KMnF4 (P21/c): theory against experiment

Volume
- measured: 14.15 Å³/atom (293 K, diffraction)
- calculated, GGA-PBEsol: 14.26 Å³/atom
- calculated, r²SCAN: 14.18 Å³/atom
- calculated, r2SCAN+rVV10: 13.83 Å³/atom
- calculated, MACE-MPA-0 (machine-learned potential): 15.58 Å³/atom
- calculated, HSE: 14.71 Å³/atom
- calculated, r2SCAN+U: 14.22 Å³/atom

Curie-Weiss temperature
- measured: -45 K (powder, magnetic susceptibility)
- calculated, r2SCAN+U: 60 K